First-principles data

* InAsO4 [Cmcm]: TASK calculated bandgap 3.34 eV
* monoclinic Ag2Al2SSe3 [C2]: HSE12 calculated bandgap 2.85 eV
* monoclinic Li5H4F [C2/m]: DFT-r2SCAN calculated bandgap 4.75 eV
* tetragonal AlMo7 [P4/mmm]: DFT-HSE06 calculated bandgap 0.00 eV
* Ga2NSb [Pmc21], +1.2% uniaxial strain along [100]: optPBE-vdW calculated bandgap 0.00 eV
* A15 V3Ir, under uniaxial strain of +3% in the [001] direction: DFT-HSE06 calculated bandgap 0.00 eV; vs expt.: unstrained V3Ir (A15, Pm-3n): band gap = 0 eV (a metal, no gap)
* FeGa2O4 [P-3m1]: DFT-HSE06 calculated bandgap 0.00 eV
* orthorhombic In3GaP4 [Pmm2]: HISS+SOC calculated bandgap 1.92 eV; vs expt.: In0.75Ga0.25P (P63mc): band gap = 1.6 eV (nanostructure, 10 K, photoluminescence assigned to band-to-band emission)
* tetragonal In3GaAs4 [I-42m], using the In3GaSb4 cell parameters: HSEsol+SOC calculated bandgap 0.00 eV; vs expt.: unstrained In3GaAs4 (alloy, F-43m): band gap = 0.57 eV (13 K, photoluminescence)
* monoclinic Rb2CaThO4 [P2/m]: DFT-HSE06 calculated bandgap 4.59 eV
* Na3AlAsP [C2/m]: DFT-HSE06 calculated bandgap 1.91 eV
* Zn2GeO4 [I-42m], on the lattice of Zn2SiO4: DFT-HSE06 calculated bandgap 4.08 eV; vs expt.: unstrained Zn2GeO4 (R-3): band gap = 4.68 eV
* triclinic Sb3AsNb4O16 [P1]: DFT-HSE06 calculated bandgap 3.52 eV
* rhombohedral InGa3O6 [R-3]: DFT-HSE06 calculated bandgap 3.93 eV; vs expt.: (In0.25Ga0.75)2O3 (alloy): band gap = 4.55 eV (film)
* monoclinic In3GaTeSe2S [Cm]: HSE06+D3(BJ) calculated bandgap 1.07 eV
* TiNb2CN2 [P-3m1]: DFT-HSE06 calculated bandgap 0.00 eV
* tetragonal CaMg3Sc2Ag6 [I4mm]: r2SCAN+D3(BJ)-ATM calculated bandgap 0.00 eV
* tetragonal LaPdGeP [P4/nmm]: DFT-HSE06 calculated bandgap 0.00 eV
* monoclinic TlSeO3F [P2_1/m]: DFT (LDA) calculated bandgap 1.42 eV
* tetragonal SrWS4 [I4_1/a], using the CaWS4 cell parameters: DFT-HSE06 calculated bandgap 1.91 eV
* tetragonal KNaCdTe2 [I-4m2]: SCAN+rVV10 calculated bandgap 1.33 eV
* tetragonal Cu2ZnI4 [P-42m]: DFT-r2SCAN calculated bandgap 1.82 eV; vs expt.: Cu2ZnI4 (I-42m): band gap = 3.1 eV (film, optical absorption)
* SrRu2S4O2 [C2]: DFT-PBEsol calculated bandgap 0.00 eV
* monoclinic La2CoRh2Ni [C2/m], under uniaxial strain of +1.6% in the [010] direction: DFT-HSE06 calculated bandgap 0.00 eV